Calculated properties

Calculations on the (100) face of Ca2Ag3In2 [C2/m, monoclinic] (thickness t = 15.3 Å) with rMS-RPBEl (remark: doubtful: it includes the strain energy of another functional's geometry) yield a γ_surf of 0.62 J/m².

Calculations on MoPtNi2 [Pnma, orthorhombic] with r2SCAN yield a DOS near EF (about ±0.4 eV) of 0.745 states/eV per atom.

Calculations on Cr23C6 [Fm-3m, cubic] with TM (remark: doubtful: it includes the strain energy of another functional's geometry) yield a formation energy of -0.09 eV per atom. In experiments on it, the formation enthalpy is -0.13 eV/atom (298 K).

Calculations on Zr8N2O [C2/m, monoclinic] with PBEsol yield a DOS near EF (about ±0.4 eV) of 0.628 states/eV per atom.

With r2SCAN+SOC, we obtain for V6Mo [R-3, rhombohedral] a DOS near EF (about ±0.2 eV) of 1.385 states/eV per atom.

With r2SCAN, we obtain for a neutral C vacancy (next to 2 Si and 2 Ti) in TiSiC2 [P-4m2] (32-atom cell, from the pure elements) a formation energy of 1.99 eV.

With PBEsol+U, we obtain for the (100) surface of AgZnVO4 [I-4] (7.6 Å film) a VBM depth below vacuum of 6.70 eV.

With HSE06, we obtain for NbMo2C3 [P-62c, hexagonal] a vL (polycrystal) of 8.702 km/s, a polycrystalline shear wave velocity of 5.022 km/s and a θD from the mean sound velocity of 757.8 K.

Calculations on the (11-20) face of PdNiIn3 [P-3m1, trigonal] (thickness t = 6.7 Å) with HSE12s (remark: doubtful: it includes the strain energy of another functional's geometry) yield a γ_surf of 0.97 J/m².

Calculations on the (101) face of NbV4Mn5 [P4/mmm, tetragonal] (thickness t = 8.5 Å) with HSEsol (remark: doubtful: it includes the strain energy of another functional's geometry) yield a γ_surf of 3.99 J/m².

With TASK, we obtain for a neutral S-on-Se antisite (next to 2 Hf and 1 Zr) in a sheet of Hf2ZrS2Se4 (calculated in a cell of 27 atoms) a conduction band minimum below the vacuum level of 4.71 eV.

Calculations on Mo substituting for V in NbVP [P31m] (1 in 9) with r2SCAN+rVV10 yield a DOS near EF (about ±0.4 eV) of 0.518 states/eV per atom.

With TM, we obtain for the (11-20) surface of SrIn5 [P6/mmm] (10.3 Å film) (remark: doubtful: it includes the strain energy of another functional's geometry) a γ_surf of 0.69 J/m².

With HSE06, we obtain for a Bi atom occupying a Hf lattice site in β-HfMo2O8 (1-in-4 replacement) (remark: doubtful: it includes the strain energy of another functional's geometry) a substitution energy of 9.23 eV.

With DD-r2SCANH, we obtain for a Sn atom occupying a P lattice site in Sr2P2O7 [C2/m, monoclinic] (doped with 16.7% tin) (remark: doubtful) a calculated largest gap near EF of 5.480 eV.

Calculations on a neutral vacant Ga site (site 1 of 3) in Ga5Al2As7 [Imm2, orthorhombic] (calculated in a cell of 28 atoms) with r2SCAN yield a highest spin moment of any atom of 0.206 μB.

With revM06, we obtain for Hf substituting for Nb in LiNbO3 [Pm] (1 in 6) (remark: doubtful) a calculated largest gap near EF of 4.375 eV. Experiment gives undoped LiNbO3 (R3c) an optical gap of 3.91 eV (UV absorption edge at an absorption coefficient of 20 cm-1).

With rev-vdW-DF2, we obtain for a Sb atom occupying a Te lattice site (site 2 of 2) in Pt2S2SeTe [P3m1, trigonal] (1-in-6 replacement) a DOS near EF (about ±0.4 eV) of 0.213 states/eV per atom.

With MACE-MPA-0 (machine-learned potential), we obtain for the (100) face of Sc2ZrIn [I-4m2, tetragonal] (thickness t = 6.5 Å) a γ_surf of 1.29 J/m².

With r2SCAN, we obtain for the (11-20) face of KICl2 [P6_3/mmc, hexagonal] (thickness t = 5.0 Å) a VBM depth below vacuum of 6.42 eV.

With PBEsol, we obtain for the (110) face of Ti3AlO [Cmcm, orthorhombic] (thickness t = 11.6 Å) a γ_surf of 2.31 J/m².

With rev-vdW-DF2, we obtain for Ti2WAl [Fm-3m] a DOS near EF (about ±0.4 eV) of 0.688 states/eV per atom.

Calculations on a slab cut parallel to the (010) plane of MoCr (film thickness ~11 Å, {110}-oriented with respect to the parent cubic axes, Ti in place of the outermost Cr) with SOGGA yield a DOS near EF (about ±0.2 eV) of 0.850 states/eV per atom.

Calculations on Ge substituting for In (8-fold site) in IrIn3 [P42/mnm] (1 in 24) with r2SCAN yield a DOS near EF (about ±0.4 eV) of 0.315 states/eV per atom.

Calculations on the (100) surface of ZrCoPt2 [I4/mmm] (5.8 Å film) with AM05 yield a DOS near EF (about ±0.2 eV) of 1.367 states/eV per atom, a near-EF spin polarization of -38.39 % and a highest spin moment of any atom of 1.808 μB.

Calculations on the (010) face of Ag2HgSiS3Te [Cm, monoclinic] (thickness t = 11.9 Å) with HSE06 yield a conduction band minimum below the vacuum level of 4.34 eV.

With HSE06, we obtain for the (010) surface of Ba2InPbP [P21/m] (9.5 Å film) (remark: doubtful: this k-mesh is coarse for a metal) a conduction band minimum below the vacuum level of 3.05 eV.

Calculations on a neutral vacant Zn site (site 2 of 2) in Cd2ZnS3 [Cm, monoclinic] (36-atom cell, μi = μi(pure element)) with PBEsol (remark: doubtful) yield a formation energy of 4.09 eV.

Calculations on the (11-20) face of TiVN [P3m1, trigonal] (thickness t = 8.7 Å) with optB86b-vdW (remark: doubtful: it includes the strain energy of another functional's geometry) yield a γ_surf of 3.11 J/m².

Calculations on a Mn atom occupying a Cu lattice site in Cu3Sn [P6_3/mmc, hexagonal] (doped with 8.33% manganese) with PBEsol yield a DOS near EF (about ±0.4 eV) of 0.327 states/eV per atom, a near-EF spin polarization of -6.61 %, a total spin magnetic moment of the cell of 3.276 μB and a highest spin moment of any atom of 3.164 μB.

With BEEF-vdW, we obtain for a neutral native Te interstitial in Hf3PTe3 [P2_1/m, monoclinic] (calculated in a cell of 28 atoms) a DOS near EF (about ±0.4 eV) of 0.387 states/eV per atom.

Calculations on WTiO4 [I-4m2, tetragonal] with PBEsol yield a Voigt–Reuss–Hill shear modulus of 108.8 GPa, an E_Hill of 275.4 GPa, an elastic stiffness coefficient c11 of 635.8 GPa, an elastic stiffness coefficient c12 of 129.2 GPa, an elastic stiffness coefficient c13 of 46.16 GPa and an elastic stiffness coefficient c33 of 251.1 GPa.